{"compound": "Hf3ZrN4", "space_group": "Pm-3m", "method": "PET-OMat-S (machine-learned potential)", "lowest zone-centre optic mode frequency (negative when imaginary) [cm^-1]": 140.2}
{"compound": "HgCdTe2", "space_group": "P-4m2", "method": "DFT-PBEsol", "Hill-averaged shear modulus G_H [GPa]": 13.83, "E_VRH [GPa]": 37.35, "elastic tensor component C11 [GPa]": 64.36, "elastic tensor component C12 [GPa]": 24.82, "elastic tensor component C13 [GPa]": 36.10, "elastic tensor component C33 [GPa]": 51.88}
{"compound": "LuNi2Ga2", "space_group": "I4/mmm", "method": "SCAN", "near-Fermi-level density of states (DOS, window half-width ≈ 0.2 eV) [states/eV per atom]": 0.740}
{"compound": "rorisite (CaFCl)", "space_group": "P4/nmm", "system": "+3% biaxial strain in the (001) plane", "method": "HSE06@PBE", "calculated band gap E_g [eV]": 7.36}
{"compound": "wurtzite gallium nitride", "space_group": "P6_3mc", "system": "+0.75% (0001) biaxial strain", "method": "DFT-PBEsol", "remark": "without LO-TO splitting", "highest Γ-point phonon frequency [cm^-1]": 674, "experiment": "unstrained GaN (P63mc): highest zone-centre phonon = 692 cm⁻¹ (300 K, inelastic x-ray scattering)"}
{"compound": "gray antimony (Sb)", "system": "at 1.5 gigapascals", "method": "DFT-PBEsol", "c-axis Drude plasma frequency [eV]": 2.043, "orientationally averaged ρλ figure of merit [10⁻¹⁶ Ω m²]": 57.64, "in-plane ρλ product [10⁻¹⁶ Ω m²]": 48.39, "c-axis resistivity scaling figure of merit (ρ_0λ) [10⁻¹⁶ Ω m²]": 93.33}
{"compound": "CaPd5", "space_group": "P6/mmm", "method": "DFT-r2SCAN", "near-Fermi-level density of states (DOS, window half-width ≈ 0.2 eV) [states/eV per atom]": 0.852, "isotropically averaged Drude plasma energy [eV]": 5.042, "Drude ħω_p (ab-plane component) [eV]": 4.661, "c-axis Drude plasma frequency [eV]": 5.729, "orientationally averaged ρλ figure of merit [10⁻¹⁶ Ω m²]": 9.376, "in-plane ρλ product [10⁻¹⁶ Ω m²]": 11.88}
{"compound": "Li2Zn2AsP", "space_group": "P-4m2", "method": "PET-OMAD-S (machine-learned potential)", "mean atomic volume [Å^3/atom]": 16.0}
{"compound": "Cd4Se3S", "space_group": "Cm", "method": "DFT-PBE", "mean atomic volume [Å^3/atom]": 29.1}
{"compound": "GaBNAs", "space_group": "P-6m2", "system": "-0.5% (0001) biaxial strain", "method": "PET-OMAD-S+D3(BJ) (machine-learned potential)", "mean atomic volume [Å^3/atom]": 15.0}
{"compound": "RbO3Cl", "space_group": "R3m", "method": "DFT-r2SCAN", "mean atomic volume [Å^3/atom]": 17.1, "experiment": "volume = 17.51 Å³/atom (diffraction)"}
{"compound": "cubic zinc telluride", "method": "DFT-PBEsol", "crystal density [g/cm^3]": 5.735, "average nearest-neighbour interatomic distance [Å]": 2.628, "a-axis lattice constant [Å]": 6.069, "shortest interatomic distance involving Zn [Å]": 2.628, "experiment": "density = 5.636 g/cm³ (cubic, single crystal, 298 K), a = 6.102 Å (zincblende)"}
{"compound": "B1 rubidium fluoride", "system": "at 2 gigapascals", "method": "DFT-PBE", "conduction-band effective mass [m0]": 0.46}
{"compound": "body-centered cubic molybdenum", "system": "uniaxially strained by +2% along [111]", "method": "DFT-PBEsol", "calculated band gap E_g [eV]": 0.00, "experiment": "unstrained Mo (Im-3m): band gap = 0 eV (a metal, no gap)"}
{"compound": "Ba2Mg4Sb3As", "space_group": "Cm", "method": "PET-OMAD-S (machine-learned potential)", "Hill-averaged shear modulus G_H [GPa]": 25.10, "E_VRH [GPa]": 61.95, "maximum zone-centre vibrational frequency of the computational cell [cm^-1]": 263.7, "ΔH_mix relative to BaMg2Sb2 (P-3m1) and BaMg2As2 (P-3m1) [meV/atom]": 10.64, "ν_H": 0.234, "polycrystalline P-wave velocity [km/s]": 4.030}
{"compound": "rock-salt cadmium oxide", "system": "+1.5% (111) biaxial strain", "method": "DFT-PBEsol", "remark": "doubtful", "near-Fermi-level density of states (DOS, window half-width ≈ 0.2 eV) [states/eV per atom]": 0.046}